DFT results

With DFT-r2SCAN, we obtain for UMn3B2 (P6/mmm) a density of 9.96 g/cm³, an energy above competing phases of 46 meV/atom, a cohesive energy of 4.89 eV/atom and a states at Fermi level of 0.58 per eV per atom.
Calculations on Zr3Ti3RuBi2 (P-62m) with DFT-r2SCAN yield a density of 8.33 g/cm³, an energy above competing phases of 76 meV/atom, a cohesive energy of 5.06 eV/atom and a states at Fermi level of 0.66 per eV per atom.
With r2SCAN, of the electrons alone, at long wavelengths, we obtain for Sr3BiN (Pm-3m) a birefringence of 0.000 and a refractive index of 3.043.
With DFT-PBEsol, we obtain for ZrBeB (P63/mmc) a resistivity at 300 K of 14.4 μΩ cm.
With r2SCAN+U, we obtain for KAgNiF6 (F-43m) a density of 4.44 g/cm³ and an energy above competing phases of 126 meV/atom.
Calculations on Hg2In4SeS7 (R3m) (gap: HSE06, wavelength: 589, thickness: 500) with DFT-r2SCAN yield a calculated Kane energy of the transition across the least direct gap of 1.94 eV.
With HSE06+D3, we obtain for GaTe4(NH2) (P1) a formation energy of -0.26 eV per atom.
Calculations on Cs2TlBiF6 (Fm-3m) with r2SCAN+rVV10 yield a volume of 22.9 Å³ per atom. When it is measured, the volume is 23.01 Å³/atom (diffraction).
With DFT-r2SCAN, we obtain for hexagonal antiperovskite Ba3SbN an electronic permittivity of 9.01.
With r2SCAN+rVV10, we obtain for Ac2GeCl2 (P-3m1) a net magnetic moment of 0.00 μB per atom.
Calculations on BaHgPb (P63/mmc) with DFT-r2SCAN yield a density of 8.47 g/cm³, an energy above competing phases of 10 meV/atom, a cohesive energy of 2.41 eV/atom and a states at Fermi level of 0.07 per eV per atom.
With r2SCAN, of the electrons alone, at long wavelengths, we obtain for Cs2TiS3 (Cmcm) a birefringence of 0.550 and a refractive index of 2.185.
Calculations on Ba4LaSbTe4 (I4/mmm) with DFT-HSE06 yield a calculated least direct gap of 0.71 eV.
With r2SCAN+U, we obtain for Zn3WO6 (R3) a net magnetic moment of 0.00 μB per atom.
Calculations on KZnAl3Ge (Cmcm) (wavelength: 633, thickness: 10) with PBE, from the optical spectrum yield a plasma energy of the free electrons of 4.55 eV.
Calculations on Yb2GaGe2 (P4/mbm) with DFT-r2SCAN yield a shear modulus of 42 GPa and a Young's modulus of 104 GPa.
With r2SCAN+rVV10, we obtain for CsYHgSe3 (Cmcm) a mean electron effective mass of 0.30 electron masses.
Calculations on Mo2ReAl2Si4 (C222) with DFT-PBEsol yield a net magnetic moment of 0.00 μB per atom.
With DFT-r2SCAN, we obtain for AlRhO3 (R3m) (temperature: 300, grain: 20) a share of the heat-carrying phonons' scattering that is by four-phonon collisions at 300 K by the Boltzmann equation in r2SCAN of 2 % and a free path beyond which half of the heat is carried at 300 K by the Boltzmann equation in r2SCAN of 121.7 nm.
With DFT-PBEsol, we obtain for Ti2NbIn (Fm-3m) a volume of 17.4 Å³ per atom.
With DFT-PBEsol, we obtain for ZrTiTlC (P-3m1) a logarithmic mean energy of the phonons that couple of 23.8 meV and a product of λ and the phonons' mean square energy of 185 meV².
Calculations on LiCd4P3 (I-4m2) (temperature: 300) with PET-OMAD, anharmonic (SCPH) (on a structure that the potential relaxed and DFT didn't) yield a lowest static frequency in the superlattice at 300 K by SCPH in a learned potential of 13 cm⁻¹, a static frequency of the softest mode that doubles the cell at 300 K by SCPH in a learned potential of 14 cm⁻¹, a static frequency of the lowest optical mode at Γ, if it's polar, at 300 K by SCPH in a learned potential of 32 cm⁻¹, an anharmonicity σ at 300 K by SCPH in a learned potential of 0.37, a vibrational free energy at 300 K by SCPH in a learned potential of -37.4 meV per atom and a temperature from which it is stable by SCPH in a learned potential of 0.0 K.
With r2SCAN+rVV10, we obtain for hollandite TiO2 (I4/m) a density of 3.48 g/cm³, an energy above competing phases of 83 meV/atom and a cohesive energy of 6.84 eV/atom. Experiment gives it a density of 3.46 g/cm³ (hollandite TiO2(H)). Experiment gives TiO2 (tetragonal) a cohesive energy of 1905 kJ/mol (atomization energy at 0 K).
With rev-vdW-DF2, we obtain for Bi3Ir2I3 (R32) a net magnetic moment of 0.00 μB per atom.